DFT results

crystal, space group, method, formation energy [eV atom⁻¹], experiment
NaCuS4, P2/m, r²SCAN, -0.36, -
LiScMo3O8, P3m1, r2SCAN+U, -2.36, -
manganese(II) bromide, Pnnm, r2SCAN+U+rVV10, -1.22, "MnBr2 (P-3m1): formation enthalpy -92 kcal/mol (298 K, from Mn(s) and liquid Br2, evaluated from literature data)"
MoTc3, Pm-3m, r²SCAN, 0.12, -
KMnInAs2, P3m1, r²SCAN, -0.55, -
selenium, C2/m, rev-vdW-DF2, 0.05, "Se (amorphous): formation enthalpy 1.2 kcal/mol (298 K, glassy)"
La3HfSb5, P6_3/mcm, r2SCAN+rVV10, -1.22, -
Pd2SnPo, P-6m2, r²SCAN, -0.38, -
AgAuO2, P21/c, HSE, -0.05, -
Li2Hf(CN2)3, R-3c, r²SCAN, -0.72, -
TaSiAs, P4/nmm, optB86b-vdW, -0.53, -
PbGeTe2, R-3m, r2SCAN+rVV10, -0.23, -
Na2AlO2, R-3m, r2SCAN+rVV10, -2.14, -
eta-TiNi3, P6_3/mmc, r²SCAN, -0.47, formation enthalpy -175 kJ/mol (solution calorimetry in liquid Al)
Li4Ni3FeO8, P-1, r2SCANh, -1.71, -
SrAs2O6, P-31m, HSE, -1.82, -
SrBe3P3, Pm-3n, GGA-PBEsol, -0.53, -
HfTiSn, P6_3/mmc, r²SCAN, -0.38, -
antifluorite Rb2O, Fm-3m, r2SCAN+rVV10, -1.12, "formation enthalpy -339 kJ/mol, or -1.171 eV/atom (298 K, Kubaschewski thermochemical tables)"
La2ZnO4, P-3m1, r²SCAN, -2.99, -
Ba2SiTe4, P2_1/m, r²SCAN, -1.25, -
Na2MgSnS4, P2/m, r²SCAN, -1.19, -
strontium metaniobate, R3, r²SCAN, -3.06, -
Pd3Be, I-42m, r²SCAN, -0.37, -
Ba5H2S2I4, Cmcm, r²SCAN, -1.76, -
BaAlSiH, P3m1, HSE, -0.51, -
2H-molybdenum sulfide selenide, -, rev-vdW-DF2, -0.81, -
Sr2InN, Cmcm, r²SCAN, -0.65, -
ScNi2Si3, I4/mmm, r²SCAN, -0.68, -
Sn3O2F2, P-42_1c, r²SCAN, -1.79, -
CeNi2, I4/mmm, GGA-PBE, -0.35, -
CaZnSi2, Cmcm, vdW-DF-cx, -0.36, -